When ZnCa₄O₅ (I4) is calculated with DFT-HSE06, the theoretical bandgap is 4.94 eV.
We ran DFT-r2SCAN on InAu₆Mg₃ (P2₁/m) and found that its theoretical bandgap is 0.00 eV.
When YNaTe₂ (R3̄m) is calculated with DD-RSH-CAM with spin-orbit coupling, the theoretical bandgap is 1.87 eV.
We ran DFT-HSE06 on Nb₃InO₉ (C2/c) and found that its theoretical bandgap is 5.18 eV.
In the lab, AgGaSe2 (I-42d) shows a band gap of 1.83 eV. When chalcopyrite silver selenogallate is calculated with DD-r2SCANH with spin-orbit coupling, the theoretical bandgap is 1.66 eV.
When Cd12Zn4TeSe15 (R3m) is calculated with r2SCAN+rVV10, the theoretical bandgap is 1.13 eV.
When LaIn3S6 (P21/m) is calculated with DFT-HSE06, the theoretical bandgap is 2.00 eV.
When SnDySbO₆ (P312) is calculated with DFT-HSE06 (remark: 4f levels left out), the theoretical bandgap is 4.91 eV.
As measured, ZnSnP2 (I-42d) has a band gap of 1.45 eV (298 K). We ran DFT-HSE06 on chalcopyrite ZnSnP2 (I-42d) and found that its theoretical bandgap is 1.68 eV.
Experimentally, ScBr3 (R-3) has an optical gap of 3.5 eV (p to d band edge, approximate, optical absorption). When scandium(III) bromide (P6₃/mmc) is calculated with DFT-HSE06, the theoretical bandgap is 3.23 eV.
We ran DFT-HSE06 on Bi2GeSe4 (R-3m) and found that its theoretical bandgap is 0.86 eV.
As measured, BaZn2As2 (tetragonal ThCr2Si2-type (beta), I4/mmm) has a band gap of 0.23 eV (ceramic, four-probe dc conductivity). When BaZn2As2 (P-3m1) is calculated with HSE06 with spin-orbit coupling, the theoretical bandgap is 0.83 eV.